Calculated properties

r2SCAN+rVV10 gives Ba2PtH4 (space group No. 187) a ΔHf of -0.47 eV per atom. r²SCAN predicts that TiO2 (titanium(IV) oxide) (space group No. 62) has a ΔHf of -3.26 eV per atom. In the lab, TiO2 (P42/mnm) shows a formation enthalpy of -943.9 kJ/mol (298 K, CODATA review of thermochemical data). r2SCAN+rVV10 predicts that ordered Cs0.5Li0.5Br (space group No. 129) has a ΔHf of -1.90 eV per atom. r²SCAN predicts that CsLiBaPbO4 (space group No. 36) has a ΔHf of -1.76 eV per atom. r2SCAN+rVV10 gives TlBiSe2 (space group P3m1) a ΔHf of -0.50 eV per atom. r2SCAN+rVV10 predicts that KSbCl4 (space group No. 40) has a ΔHf of -1.51 eV per atom. r2SCAN+rVV10 gives CsCu4S3 (space group No. 123) a ΔHf of -0.54 eV per atom. r²SCAN gives BaB2Se4 (space group No. 66) a ΔHf of -0.85 eV per atom. r²SCAN predicts that KTiO2(OH) (space group Pmma) has a ΔHf of -2.31 eV per atom. r²SCAN gives TaNbSn (space group No. 62) a ΔHf of -0.10 eV per atom. GGA-PBE gives Li2LaAs2 (space group P-3m1) a ΔHf of -0.90 eV per atom. r2SCAN+rVV10 gives stannite Cu2CdSnSe4 (space group I-42m) a ΔHf of -0.43 eV per atom.